Simulation summary

crystal  symmetry  case  functional  remark  result  expt.
Sr2RhO4  I4/mmm  -  r2SCAN, with independent particles  -  film's extinction coefficient k at 248 nm 0.85; film's refractive index n at 248 nm 2.51  -
La6ZnSi2  Ama2  spin-orbit: if heavy  anisotropic Eliashberg theory in r2SCAN  -  superconducting temperature by anisotropic Eliashberg theory in r2SCAN, with any correction for spin-orbit coupling 8.0 K  -
TlLaSe2  R-3m  (0001) surface  r2SCAN meta-GGA  -  surface energy 0.18 J/m²  -
(20-21)-oriented Cr2GaC surface  P6_3/mmc  -  r2SCAN meta-GGA  -  surface energy 1.95 J/m²  -
ScIn3S6  I4_1/amd  -  HSE06 hybrid DFT  -  calculated least direct gap 1.86 eV  -
Y4MnS7  Cm  -  time-dependent r2SCAN  -  main peak of electron energy loss by TDDFT 19.3 eV  -
Zr2SnN  P6_3/mmc  -  GGA-PBEsol  -  bulk modulus 153 GPa  -
SrSm2O4  Fd-3m  -  Boltzmann equation in r2SCAN  -  share of the lattice thermal conductivity that is tunnelling between modes at 600 K by the Boltzmann equation in r2SCAN 8.46 %; ratio of the best direction's lattice thermal conductivity to the worst's at 600 K by the Boltzmann equation in r2SCAN 1.00; lattice thermal conductivity in its worst direction at 600 K by the Boltzmann equation in r2SCAN 5.58 W/(m K); mean width of the phonons, as a share of their frequency, at 600 K by the Boltzmann equation in r2SCAN 4.66 %; mean lattice thermal conductivity in r2SCAN at 600 K 5.58 W/(m K)  -
SnVO4  P-421m  -  r2SCAN+U with the gap of HSE06, with independent particles  -  film's extinction coefficient k at 365 nm 0.16; film's refractive index n at 365 nm 2.59  -
Pr6Ga11NbO28  C2  -  Meep, on r2SCAN with the gap of HSE06  -  wire-grid extinction ratio at 193 nm 10.7 dB; wire-grid transmittance at 193 nm 53 %  -
Sr2La2O5  Cmce  -  HSE06 hybrid DFT  -  formation energy -3.10 eV per atom  -
(11-23)-oriented LiMg8Au6 surface  R-3  -  r2SCAN meta-GGA  -  work function 3.61 eV  -
BaAuSb  P63/mmc  -  GGA-PBEsol  -  volume 30.0 Å³ per atom  volume 30.23 Å³/atom (diffraction)
Sc5Ga2O2  Imma  (121) surface  r2SCAN meta-GGA  -  surface energy 1.18 J/m²  -
GaCrTeO6  P4_2nm  temperature: 300  GGA-PBEsol  without scattering by spins  lattice thermal conductivity in its best direction at 300 K by the Boltzmann equation in PBEsol 23.54 W/(m K); mean lattice thermal conductivity with one isotope of each element at 300 K by the Boltzmann equation in PBEsol 21.69 W/(m K); lattice thermal conductivity along a at 300 K by the Boltzmann equation in PBEsol 20.02 W/(m K); lattice thermal conductivity along b at 300 K by the Boltzmann equation in PBEsol 20.02 W/(m K); lattice thermal conductivity along c at 300 K by the Boltzmann equation in PBEsol 23.54 W/(m K)  -
(001)-oriented Ba3Cd2Bi2Sb2 surface  C2/m  -  r2SCAN+rVV10  -  surface energy 0.62 J/m²  -
TiVN  P4/nmm  -  linear response in PBEsol  -  electron-phonon coupling λ 0.29  -
HfOS  P2_13  -  at 0 K, r2SCAN+rVV10  -  largest clamped Pockels coefficient r 2.89 pm/V; largest clamped n³r 48.4 pm/V; clamped n³r over the permittivity along the field in the best direction 3.18 pm/V  -
C6O3N6  P212121  -  r2SCAN+rVV10  -  formation energy -0.17 eV per atom  -
SrSmAlO4  I4mm  -  an optimally tuned hybrid (PBE-based)  4f levels left out  calculated excess of the least direct gap over the band gap, by the optimally tuned hybrid 0.28 eV; tuned share of exact exchange at short range 27.3 %; spread of the Wannier function that it's tuned on 1.31 Å²  -
Ca2Sb2S5  P2_1/c  -  AMSET (on r2SCAN's bands)  -  mobility of electrons in the photodiode 38.9 cm²/(V s); mobility of holes in the photodiode 38.5 cm²/(V s)  -
OsSbSe  P2_1/c  -  r2SCAN meta-GGA  -  density 10.74 g/cm³; energy above competing phases -71 meV/atom; cohesive energy 4.64 eV/atom  density 10.89 g/cm³ (arsenopyrite type, 298 K, X-ray density)
(010)-oriented SrAg2GeS4 surface  I222  -  r2SCAN meta-GGA  -  ionization energy 5.54 eV  -
Tb5Tl3  I4/mcm  -  r2SCAN meta-GGA  -  ratio of the second-greatest to the greatest of the three principal plasma energies 0.49; share of sunlight that a flat surface absorbs 48 %; transmittance of daylight through a film 10 nm thick 31 %; plasmonic quality −ε1/ε2 at 250 nm 0.1573; reflectance at 250 nm 47 %; contrast of the reflectance between polarisations at 250 nm 1 points  -